Q: What does PBEsol give for VTa2C3 (P-3m1, no. 164)?
A: The energy of formation is -0.6 eV/atom.

Task: estimate the optB88-vdW result for CaMgCd2Cl8 (P2/m) (+1.12% shear strain between [010] and [100]).
Answer: mean electron mass 0.45 m_e

Task: estimate the r²SCAN result for WTa2ZrC4 (Cmmm, no. 65).
Answer: density of states within about 0.2 eV of the Fermi level 0.284 states/eV per atom

Q: What does AM05 give for 2H-GaCuO2 (+1.6% (0001) biaxial strain, out-of-plane dimension fixed) (remark: without LO-TO splitting)?
A: The top optical phonon is 718 cm-1.
Experiment gives unstrained GaCuO2 (rhombohedral delafossite, R-3m) a highest zone-centre phonon of 729 cm⁻¹ (Raman spectroscopy).

Task: estimate the revTPSS result for C15 Al2Ca.
Answer: volume 21 Å³/atom
Experimentally, Al2Ca (Fd-3m) has a volume of 21.49 Å³/atom (diffraction).

Q: What does PBEsol give for ordered In0.75Ga0.25Se (I422, no. 97) (ε_biax = +2.4% in the (110) plane)?
A: The lattice constant a is 7.818 Å, the lattice constant c is 6.853 Å, the density is 5.793 g/cm³, the mean distance to the nearest neighbour is 2.797 Å, the shortest distance from Se to its first shell of neighbours is 2.624 Å and the longest distance from Se to its first shell of neighbours is 2.634 Å.

Task: estimate the rigid-ion Morse (force field) result for SnSc2O5 (Cmcm, no. 63) (remark: without LO-TO splitting).
Answer: top optical phonon 860 cm-1

Q: What does HSE06@PBE give for Mg3CdS2Se2 (Cmm2, no. 35) (ε_biax = +1.5% in the (001) plane)?
A: The calculated band gap is 3.1 eV.